DFT results

TiNb3S4Se4 (P3m1) (external pressure of 3 GPa) was studied in r2SCAN+D3(BJ)-ATM, where its magnetization M equals 0.2 Bohr magnetons per atom.

Within DFT (PBEsol), intermetallic Fe4CoAl2 (R-3m) is found to have a magnetization M of 1.1 Bohr magnetons per atom.

Within DFT (PBEsol), titanium vanadium chromium nitride (TiVCr2N4) (Pmmm) (external pressure of 2 GPa) (remark: doubtful) is found to have a magnetization M of 0.5 Bohr magnetons per atom.

CrBi4Te7 (C2/m) (+0.8% biaxial strain in the (010) plane) was studied in HSE06 hybrid DFT, where its magnetization M equals 0.3 Bohr magnetons per atom.

Within HISS, intermetallic Co3NiAl6 (Amm2) (keeping the Ru3NiAl6 lattice) is found to have a magnetization M of 0.3 Bohr magnetons per atom.

Within HSE06 hybrid DFT, intermetallic Ni3Fe (P63/mmc) is found to have a magnetization M of 1.5 Bohr magnetons per atom. In the lab, Ni3Fe (Cu3Au type, Pm-3m) shows a saturation moment per atom of 1.2 μB (ordered, approximate).

α-Fe2O3 (R-3c) was studied in WC, where its magnetization M equals 1.4 Bohr magnetons per atom. Experimentally, it has a saturation moment per atom of 0.002 μB (α (hematite), in a saturating field, along perpendicular to [111], weak ferromagnetic moment of canted antiferromagnet).

Within LDA+SOC, nickel chromium antimonide (NiCrSb2) (P63/mmc) (keeping the NiWSb2 lattice) is found to have a magnetization M of 0.6 Bohr magnetons per atom.

intermetallic PdNi3 (I4/mmm) was studied in HSE06 hybrid DFT, where its magnetization M equals 0.8 Bohr magnetons per atom. When Ni0.75Pd0.25 (alloy, Fm-3m) is measured, the saturation moment per atom is 0.59 μB.

Sr2Cu2Cr2TeS5 (Pm) was studied in HSE06 hybrid DFT, where its magnetization M equals 0.5 Bohr magnetons per atom.

Within HSE12s, manganese titanium fluoride (MnTiF6) (P-1) is found to have a magnetization M of 0.0 Bohr magnetons per atom.

Within AM05+SOC, uranium copper silicide (UCu2Si2) (I4/mmm) is found to have a magnetization M of 0.0 Bohr magnetons per atom. As measured, it has a saturation moment per atom of 0.31 μB (single crystal, 4.2 K, magnetisation).